DFT results

| Formula | Symmetry | Case | Theory | Remark | Result | measured |
|---|---|---|---|---|---|---|
| LiBa3Ru2O9 | P63/mmc | Pt substituting for Ru, 1 in 4 | HSE | not the ground state | net spin magnetisation per cell 6 μ_B; largest on-site spin moment 1.353 μ_B | - |
| cubic Al | Fm-3m | - | GGA-PBEsol | - | a 4.017 angstrom; ρ 2.764 g/cm^3; average nearest-neighbor distance ⟨dNN⟩ 2.841 angstrom; mean bond length at the Al site for 12-fold coordination 2.841 angstrom | a = 4.049 Å (fcc), density 2.7 g/cm³ (cast) |
| tetragonal ZrSiO4 | I-4m2 | - | SevenNet-l3i5 (machine-learned potential) | - | volume per atom 24 Å3/atom | ZrSiO4 (I41/amd): volume 10.90 Å³/atom (diffraction) |
| orthorhombic MnZnTe2 | Pnnm | (001)-oriented surface, 8.3 Å thick film | DFT-LDA | - | electronic DOS in a window of about ±0.4 eV centered on the Fermi energy 0.505 states/eV per atom; spin polarisation near the Fermi level -7.48 %; largest on-site spin moment 3.660 μ_B | - |
| monoclinic ordered Ga0.75Al0.25As | Cm | (010)-oriented surface, 4.1 Å thick film | AM05 | - | EA 3.4 eV | - |
| monoclinic HfTaSe2Te2 | Pm | isolated sheet, 1L nanosheet | PBE+D3(BJ) | - | E_form -0.7 eV/atom | - |
| α-Ga2O3 | R-3c | - | HSE06@PBE | - | computed band gap Eg 4.4 eV | band gap 5.1 eV (α, corundum) |
| cubic ordered Mg0.75Zn0.25O | P-43m | - | PET-OMat-S (machine-learned potential) | - | K0 117 GPa | - |
| MgGeTi2O6 | R3 | - | HSE | - | computed band gap Eg 2.7 eV | - |
| tetragonal ordered Mg0.25Cd0.5Zn0.25Te | I-4 | - | MACE-MPA-0 (machine-learned potential) | - | volume per atom 34 Å3/atom | - |
| BiSbSeTe2 | R3m | sheet, 2 layers | r2SCAN+D3(BJ) | doubtful | ionization potential (IP) 5.0 eV | - |
| trigonal Mg2CdZn3O6 | P31m | (10-10)-oriented surface, 9.9 Å thick film | DFT-LDA | - | ionization potential (IP) 5.8 eV | - |
| Sn2Ge5Si | R3m | neutral Si-on-Ge antisite (site 2 of 5), 32-atom cell | r²SCAN | - | average outward breathing displacement of the defect's nearest neighbours -0.030 angstrom; largest displacement of a host atom 0.034 angstrom | - |
| Bi2O2Se | I4/mmm | (101) surface, 11.2 Å film | PBE+D3(BJ) | - | computed band gap Eg 1.3 eV | - |
| HfTaN2 | P-6m2 | (11-20) surface, 4.6 Å film | vdW-DF2 | doubtful: it includes the strain energy of another functional's geometry | surface energy 2.1 J/m2 | - |
| PbGeAs2 | Cm | sheet, 2 layers | PBE+D3(BJ) | - | average nearest-neighbor distance ⟨dNN⟩ 2.583 angstrom; thickness excluding van der Waals radii 12.02 angstrom; average layer-to-layer distance 6.455 angstrom | - |
| orthorhombic MoFeP | Pnma | - | PET-OMat-S (machine-learned potential) | - | volume per atom 12 Å3/atom | - |
| tetragonal Li2MgZrO4 | I-4m2 | (100)-oriented surface, 10.5 Å thick film | MACE-MPA-0 (machine-learned potential) | - | surface energy 0.8 J/m2 | - |
| TiTaRu2 | P4/mmm | (110) surface, 6.5 Å film | r2SCAN+rVV10 | doubtful: it includes the strain energy of another functional's geometry | surface energy 2.8 J/m2 | - |
| trigonal ordered Mg0.25Zn0.75O | P3m1 | - | r²SCAN | - | a 3.236 angstrom; length of lattice vector c 10.41 angstrom | - |
| SnGe2Si5C4 | Pm | - | GGA-PBE | - | volume per atom 14 Å3/atom | - |
| Ru2CoCu | Pmmm | - | SevenNet-l3i5 (machine-learned potential) | - | K0 236 GPa | - |
| Zr3C2N | P6322 | (10-10) surface, 14.6 Å film | DFT-LDA | - | electronic DOS in a window of about ±0.2 eV centered on the Fermi energy 0.410 states/eV per atom | - |
| tetragonal ordered MgSn0.5Si0.5N2 | I-4 | (100)-oriented surface, 11.8 Å thick film | GGA-PBEsol | - | ionization potential (IP) 5.3 eV | - |
| WGeSi | I4mm | (110) surface, 7.0 Å film | GGA-PBE | - | WF 4.3 eV | - |
| orthorhombic PdNiSi2 | Pmc21 | (010)-oriented surface, 17.8 Å thick film | r²SCAN | - | surface energy 1.9 J/m2 | - |
| trigonal Te | P3121 | - | GGA-PBE | - | computed min. direct gap 0.332 eV | band gap 0.34 eV (crystalline Te) |
| WCu5 | P6322 | - | MACE-MPA-0 (machine-learned potential) | - | volume per atom 13 Å3/atom | - |
| rhombohedral Ta2CAl | R-3m | (11-20)-oriented surface, 9.2 Å thick film | GGA-PBEsol | - | WF 3.9 eV | - |
| BaSnF4 | - | neutral V_Sn in a sheet, supercell of 24 atoms | PBE+D3 | doubtful | EA 4.6 eV | - |
| orthorhombic TiSi | Cmmm | (010)-oriented surface, 8.2 Å thick film | GGA-PBE | doubtful: it includes the strain energy of another functional's geometry | surface energy 1.1 J/m2 | - |
| rhombohedral CdSnO3 | - | - | WC | doubtful | harmonic mean of the directional hole effective masses 2.608 m_0 | - |